| Compound | Symmetry | System | Theory | Result | experimental value |
|---|---|---|---|---|---|
| YCo4Ni | P6/mmm | - | r2SCAN | volume magnetization μ0M 0.96 T; magnitude of the spin polarization at the Fermi level 64 %; energy gain of the FM state over the most stable alternative spin configuration 34.6 meV per magnetic atom | - |
| Fe3V2SbO12 | Cc | - | r2SCAN+U | calculated density 5.09 g/cm^3; decomposition energy (negative if stable) 43 meV/atom | - |
| Li4CrCl6F | F-43m | - | r2SCAN+U | magnetic moment per atom 0.0 μB/atom | - |
| Rb3As | P6_3/m | - | r2SCAN | ΔHf -0.4 eV per atom | - |
| orthorhombic Ca3AsN | - | - | diffusion Monte Carlo on cohesion (with LDA's fixed nodes) | DMC cohesive energy 3.83 eV per atom | - |
| Hf2Pt3 | I4/mmm | - | r2SCAN | ΔHf -1.2 eV per atom | - |
| Al2SnAs2Te | R3m | no spin | r2SCAN | calculated density 4.75 g/cm^3; cohesive energy of the solid 3.44 eV per atom; DOS at the Fermi level 0.022 per eV per atom | - |
| Ag3VO4 | Fdd2 | - | r2SCAN | ΔHf -1.2 eV per atom | - |
| CsCrCl3 | C2221 | - | r2SCAN+rVV10 | volume 26 Å3/atom | CsCrCl3 (P63mc): volume = 28.38 Å³/atom (diffraction) |
| LuTaOs2 | Pm-3m | - | r2SCAN | volume 17 Å3/atom | - |
| Li6NBr3 | Fm-3m | - | HSE06 | calculated minimum direct band gap 3.54 eV; calculated density 2.73 g/cm^3; decomposition energy (negative if stable) 60 meV/atom | - |
| RuPdPt7Pb | I4/mmm | - | r2SCAN | shear elastic modulus 64 GPa; Young's modulus E 175 GPa | - |
| K2S2O6 | P-3m1 | - | PBE | calculated energy gap 4.7 eV | - |
| Sr2BN2Br | R-3m | - | HSE06 | volume 22 Å3/atom | - |
| SbSCl | Pm | - | r2SCAN+D4 | ΔHf -0.6 eV per atom | - |
| CsFe2O3(OH) | P2_1 | - | PBE | largest atomic magnetic moment 3.14 Bohr magnetons; volume magnetization μ0M 0.00 T; energy gain of the FM state over the most stable alternative spin configuration -722 meV per magnetic atom | - |